First-principles data

At the AM05 level, Al3Ru2 (P-3m1) shows an E_form of -0.35 eV/atom.
At the DFT (PBEsol) level, MgTiPt6 (P4/mmm) shows a bulk elastic modulus of 238 GPa.
As measured, InAs (F-43m) has a highest zone-centre phonon of 217 cm⁻¹ (at room temperature, by Raman scattering). According to DFT (r2SCAN), rock-salt InAs (remark: without LO-TO splitting) has a maximum zone-center phonon frequency (no LO-TO splitting) of 115 cm-1.
At the hybrid DFT (HSE06) level, Ru7Pd (Im-3m) shows a calculated Eg of 0.00 eV.
At the hybrid DFT (HSE06) level, YScAg2 (P4/mmm) shows a bulk elastic modulus of 75 GPa.
According to DFT (PBEsol), ordered Zn0.75Cd0.25Te (P-43m) has an average κL at 300 K of 8.081 W/mK and an average κL at 300 K (isotopically pure) of 8.305 W/mK.
According to DD-r²SCANH, RbAlAsH (P3m1) has a calculated Eg of 3.40 eV.
At the DFT (PBEsol) level, GaAl3AsSb3 (P3m1) shows an E_form of -0.13 eV/atom.
According to hybrid DFT (HSE06), RbBe2F5 (C2) (sheared by +1.5% between the [010] and [100] axes) has a calculated Eg of 9.61 eV.
According to vdW-DF-cx, ordered Sc0.5Al0.5N (Pmc2_1) has a calculated minimum direct band gap of 2.298 eV.
According to PBEsol on HSE06 bands+SOC, ordered In0.5Ga0.5S (R3m) has an isotropic average of the electron mobility at T = 300 K of 518.6 cm² V⁻¹ s⁻¹, an electron mobility (⊥ c, 300 K) of 511.0 cm² V⁻¹ s⁻¹, an electron mobility along the c axis at 300 K of 533.8 cm² V⁻¹ s⁻¹, a mean electron mobility in the plane of strain at 300 K of 511.0 cm² V⁻¹ s⁻¹, an electron mobility perpendicular to the strained plane at 300 K of 533.8 cm² V⁻¹ s⁻¹ and a hole mobility at 300 K averaged over x, y and z of 65.12 cm² V⁻¹ s⁻¹.
According to DFT (LDA), Ta2V2CN3 (P3m1) has a calculated Eg of 0.00 eV.
At the AM05+U level, BeCdSSe (Pmc21) shows a calculated Eg of 1.93 eV.
According to PET-MAD-S 1.6 (machine-learned potential), Ag2SnSeTe2 (Cmc2_1) (remark: without LO-TO splitting) has a maximum zone-center phonon frequency (no LO-TO splitting) of 191 cm-1.
At the DFT (r2SCAN) level, Ba2ZrTiO6 (Fm-3m) (-1.5% uniaxial deformation along [111]) shows a lattice constant a of 8.170 Å, a volumetric mass density of 6.210 g/cc, a mean nearest-neighbor separation of 2.170 Å, a minimum first-shell distance around Zr of 2.103 Å, a maximum first-shell bond length around zirconium of 2.103 Å and an average Poisson strain of 0.367 %.
At the DFT (LDA) level, Ge4SiC3 (P3m1) shows an atomic volume of 13.9 A^3/atom.
According to MACE-MPA-0 (machine-learned potential), CdHg5S2Se4 (P1) has a Voigt–Reuss–Hill shear modulus of 13.02 GPa, a modulus of elasticity (Hill average) of 35.37 GPa, a maximum zone-centre vibrational frequency of the computational cell of 236.4 cm-1, a Cd3SSe2–Hg3SSe2 mixing energy (Cc endmembers as reference) of -0.240 meV atom⁻¹, a Poisson's ratio (Hill) of 0.358 and a speed of sound (longitudinal, polycrystalline) of 2.901 km s⁻¹.
Experiment gives BaPtSb (P-6m2) a band gap of 0 eV (a metal, no gap). At the DFT (LDA) level, BaPtSb (P-6m2) shows a calculated Eg of 0.00 eV.
At the r²SCAN+D3(BJ) level, Pt5S3Se5Te2 (P3m1) (biaxially strained by -1% in the (0001) plane) (remark: without LO-TO splitting) shows a maximum zone-center phonon frequency (no LO-TO splitting) of 316 cm-1.
As measured, unstrained Au3In (Pmmn) has a volume of 17.98 Å³/atom (diffraction). According to MACE-MPA-0 (machine-learned potential), epsilon-Au3In (biaxially strained by +0.75% in the (001) plane) has an atomic volume of 19.1 A^3/atom.
At the DFT (PBEsol) level, In4Pd4BiSb3 (P-43m) shows a bulk elastic modulus of 92 GPa.
According to vdW-DF, NaGeP (R3m) has a Debye temperature from elastic wave velocities of 323.3 K.
At the DD-r²SCANH+SOC level, BaSr3Bi2In2S10 (Cm) shows a calculated Eg of 2.45 eV.
According to DFT (r2SCAN), Rb2SrO2 (P-3m1) has a softest optical mode frequency at q = 0 (negative if unstable) of 61.10 cm-1.